* chalcopyrite AgGaS2 [I-42d], -0.8% biaxial strain in the (100) plane: DFT (PBEsol) cell volume per atom 20.8 A^3/atom; vs lab value: unstrained AgGaS2 (I-42d): volume 21.15 Å³/atom (diffraction)
* HfTiNb₂Si₄ [Pmmm]: r2SCAN+SOC cell volume per atom 15.8 A^3/atom
* Ba₂Lu₂O₅ [P4/mmm]: WC cell volume per atom 16.9 A^3/atom
* TiPtS₂Se₂ [P3̄m1]: optB88-vdW cell volume per atom 21.2 A^3/atom
* ruthenium monophosphide [Immm]: DFT (r2SCAN) cell volume per atom 13.6 A^3/atom
* CaCuO2 [Cmmm], at 16 GPa: DFT (PBEsol) cell volume per atom 10.4 A^3/atom
* Ag₄Co₃IrTe₈ [R3̄m], (0001) in-plane biaxial strain of -3%: DFT (r2SCAN) cell volume per atom 24.5 A^3/atom
* Ga₄NPAs₂ [P4̄m2]: DFT (PBEsol) cell volume per atom 18.8 A^3/atom
* Nb6MoOs [Pmmm]: DFT (PBEsol) cell volume per atom 16.6 A^3/atom
* HgGaBr₄ [P1̄], (001) in-plane biaxial strain of +3%: rev-vdW-DF2 cell volume per atom 32.6 A^3/atom
* D1a TiCu₄, (001) in-plane biaxial strain of +3%: EAM (force field) cell volume per atom 13.0 A^3/atom
* Ta₂NbGe₃C₆ [P3m1]: DFT (PBEsol) cell volume per atom 13.0 A^3/atom
* Ni₃Cu₃Ga₂ [Pmmm], (010) in-plane biaxial strain of +3%: PET-OMat-S (machine-learned potential) cell volume per atom 12.2 A^3/atom
* Nb₅Ta [P6̄2m]: DFT (r2SCAN) cell volume per atom 18.5 A^3/atom
* Cr3Si-type trimolybdenum silicide: OFR2 cell volume per atom 14.5 A^3/atom; vs lab value: volume 14.58 Å³/atom (diffraction)
* VNbO5 [P4/nmm], -0.75% uniaxial strain along [100]: r2SCAN+D3(BJ) cell volume per atom 13.1 A^3/atom
* Mg4IrAuIn2 [P-6m2]: optB88-vdW cell volume per atom 20.6 A^3/atom
* Ta₈Nb₃ [C2/m]: DFT (PBEsol) cell volume per atom 17.6 A^3/atom
* Zr₉Pd₁₁ [I4/m]: SevenNet-0 (machine-learned potential) cell volume per atom 18.7 A^3/atom
* Cu₇AgIn [Imm2]: DFT (PBEsol) cell volume per atom 13.1 A^3/atom
* YIrAgAl₅ [C2/m], under uniaxial strain of -2% in the [010] direction: hybrid DFT (HSE06) cell volume per atom 18.1 A^3/atom
* GaPd₆Te [P4/mmm]: r2SCAN-L cell volume per atom 16.0 A^3/atom
* Pd₂TeSeS₂ [P2₁]: PET-MAD-S 1.6 (machine-learned potential) (remark: doubtful: it relaxed to a cell whose proportions differ from the given one's by over 8%) cell volume per atom 24.2 A^3/atom
* dipotassium hexachlororuthenate [P3̄m1]: DFT (LDA) cell volume per atom 22.5 A^3/atom
* Ru₄NiCu₃Al₈ [Amm2]: PET-OMat-S (machine-learned potential) cell volume per atom 13.3 A^3/atom
* cadmium monosulfide [R3m], under uniaxial strain of -1.5% in the [11̄00] direction: PET-OMat-S+D3(BJ) (machine-learned potential) cell volume per atom 25.1 A^3/atom; vs lab value: unstrained CdS (F-43m): volume 24.81 Å³/atom (diffraction)
* Ti₆CoPt [I4/mmm], (001) in-plane biaxial strain of +2%: MACE-MPA-0 (machine-learned potential) cell volume per atom 16.0 A^3/atom
* niobium(II) sulfide [I4₁md]: GFN1-xTB (tight binding) (remark: doubtful: it relaxed to a cell whose proportions differ from the given one's by over 8%) cell volume per atom 16.5 A^3/atom; vs lab value: NbS (P-6m2): volume 15.55 Å³/atom (diffraction)
* MgGa [C2/m], under uniaxial strain of -0.8% in the [001] direction: DFT (PBEsol) cell volume per atom 18.8 A^3/atom; vs lab value: unstrained MgGa (I41/a): volume 19.16 Å³/atom (diffraction)
* MnBr2 [C2/m]: r2SCAN+D3(BJ) cell volume per atom 26.6 A^3/atom
* GeBi2Se2Te2 [R-3m], at 2 GPa: MS-B86bl cell volume per atom 26.8 A^3/atom
* Sn₂ZrS₄Te₂ [P3̄m1], at 4 gigapascals: r2SCAN+rVV10 cell volume per atom 23.6 A^3/atom